{"compound": "cubic In", "space_group": "No. 223", "experimental value": "In (I4/mmm): volume 25.49 Å³/atom (diffraction)", "method": "DFT-HSE06", "volume per atom [Å3/atom]": 27.4}